PBEsol run on antifluorite sodium selenide, +2% uniaxial strain along [001] finished: mean atomic volume = 26.2 Å³/atom [experimental value: unstrained Na2Se (Fm-3m): volume 26.31 Å³/atom (diffraction)]
PBE+D3(BJ) run on ordered HfS0.5Se1.5 (space group P3m1), -2% biaxial strain in the (0001) plane finished: lowest Γ-point phonon frequency excluding acoustic modes (imaginary reported as negative) = 24.64 cm⁻¹
PBEsol run on wurtzite gallium antimonide finished: lowest Γ-point phonon frequency excluding acoustic modes (imaginary reported as negative) = 37.89 cm⁻¹
PBE run on eta-AuSn4 (space group Ccce), on the lattice of CuSn4 finished: density of states within about 0.2 eV of the Fermi energy = 0.435 states/eV per atom
PBE0 run on VBrCl (space group Cm) finished: computed bandgap energy = 4.76 eV
PET-MAD-S 1.6 (machine-learned potential) run on Pb5SSeTe3 (space group I4mm) (remark: without LO-TO splitting) finished: maximum zone-center phonon frequency (no LO-TO splitting) = 186 cm⁻¹
HSE06@PBE run on ZnPbO2 (space group P4mm) finished: computed bandgap energy = 2.85 eV
SevenNet-0 (machine-learned potential) run on NaPd4Sb2 (space group R-3m) finished: Voigt–Reuss–Hill shear modulus = 12.70 GPa, Hill-averaged Young's modulus = 35.69 GPa, C11 = 135.0 GPa, C12 = 89.59 GPa, C13 = 34.77 GPa, C33 = 58.78 GPa
r²SCAN run on zincblende Si0.5Ge0.5 (space group F-43m) finished: density = 3.927 g/cc, average nearest-neighbor distance = 2.400 Å, lattice parameter a = 5.544 Å, shortest interatomic distance involving Si = 2.400 Å
LDA run on yttrium tantalate (YTaO4) (space group P-4m2) (remark: doubtful: it includes the strain energy of another functional's geometry) finished: enthalpy of formation = -3.46 eV/atom [experimental value: YTaO4 (M' monoclinic, P2/c): formation enthalpy -2067 kJ/mol (powder, 298 K, oxide melt solution calorimetry with literature oxide enthalpies)]
PET-OMat-S (machine-learned potential) run on ordered PdGe0.5Si0.5 (space group Pmn2_1), +1% biaxial strain in the (100) plane finished: mean atomic volume = 15.9 Å³/atom
PW91 run on Ga5P2As2Sb (space group I-4m2) (remark: doubtful: it includes the strain energy of another functional's geometry) finished: enthalpy of formation = -0.29 eV/atom
PET-OMat-S (machine-learned potential) run on ThPd4Al8 (space group I4/mmm), on the lattice of ThCu4Al8 finished: compression modulus = 158 GPa
BLYP run on HfGeTi2O8 (space group P422) finished: computed minimum vertical band gap = 0.498 eV
LDA run on TiSiS2 (space group Pmm2), +1% uniaxial strain along [100] finished: mean atomic volume = 16.2 Å³/atom
PET-OMAD-S (machine-learned potential) run on In3GaNAs3 (space group Pmm2) finished: Debye temperature from elastic constants = 265.0 K
GFN1-xTB (tight binding) run on Ge7C (space group P3m1), +1.6% biaxial strain in the (0001) plane, other dimensions held finished: density of states within about 0.2 eV of the Fermi energy = 0.169 states/eV per atom, strain-induced change in total energy = 7.191 meV per atom, average in-plane normal stress (+ tensile, − compressive) = 3.155 GPa
r²SCAN run on fluorite-type CoSi2 (space group Fm-3m) finished: C44 = 100.8 GPa, polycrystalline Poisson's ratio ν (Hill average) = 0.327, longitudinal sound speed in the polycrystalline material = 7.704 km/s, transverse elastic wave velocity in the polycrystal = 3.907 km/s, Debye temperature from elastic constants = 561.8 K [experimental value: C44 84 GPa (single crystal, 298 K, ultrasonic), Debye temperature 520 K (calorimetric, low-temperature specific heat)]
PW91 run on Hf4C3N (space group Pm-3m) finished: mean atomic volume = 12.4 Å³/atom
vdW-DF-cx run on SbVS4 (space group P-6m2), spins ferromagnetic finished: computed bandgap energy = 0.00 eV
revPBE+D3(BJ) run on tin nitride (Sn3N4) (space group I-43d) finished: compression modulus = 58 GPa [experimental value: Sn3N4 (Fd-3m): bulk modulus 158 GPa (powder, high-pressure X-ray diffraction in argon)]
LDA run on Bi2CoAlO6 (space group Pmm2) (remark: not the ground state) finished: magnetization M = 0.40 μB per atom
PBE+D3(BJ) run on NbMo3S8 (space group P-6m2), +1.5% biaxial strain in the (0001) plane (remark: doubtful) finished: density of states within about 0.4 eV of the Fermi energy = 0.190 states/eV per atom
r2SCAN+rVV10 run on NiIn4 (space group I4/mmm) finished: density of states within about 0.2 eV of the Fermi energy = 0.429 states/eV per atom
PBE run on Ni4Zn (space group R-3m), -1.6% uniaxial strain along [0001] finished: lattice parameter a = 2.549 Å, c = 30.08 Å, density = 8.838 g/cc, average nearest-neighbor distance = 2.475 Å, distance from zinc to the closest atom in its first coordination shell = 2.521 Å, longest Zn–neighbour distance in the first coordination sphere = 2.549 Å
PET-OMat-S (machine-learned potential) run on ordered In0.5Ga0.5As (space group Aem2) finished: mean atomic volume = 26.6 Å³/atom
PBEsol run on Te5Se7 (space group P1), -1% biaxial strain in the (001) plane finished: computed bandgap energy = 0.00 eV
PET-OMat-S (machine-learned potential) run on PtCoSi2 (space group Pmc2_1), +2.4% uniaxial strain along [100], other dimensions held finished: strain-induced change in total energy = 4.881 meV per atom, uniaxial stress σ (positive in tension) = 4.803 GPa
PBE run on ZrSiC2 (space group P3m1) finished: harmonic average of the effective mass of holes over crystal directions = 1.126 m_e
PBEsol run on wurtzite cadmium sulfide (space group P6_3mc), at 3 GPa finished: mean atomic volume = 23.8 Å³/atom [experimental value: CdS (P63mc) at ambient pressure: volume 25.12 Å³/atom (diffraction)]
r²SCAN run on Ni3Ag2CuSn2 (space group Pmm2) finished: lattice parameter a = 4.172 Å, cell length b = 4.228 Å, c = 6.701 Å, density = 9.734 g/cc, average nearest-neighbor distance = 2.607 Å, distance from silver to the closest atom in its first coordination shell = 2.703 Å
PET-OMat-S (machine-learned potential) run on Hf2TiO6 (space group P-3m1) finished: mean atomic volume = 10.4 Å³/atom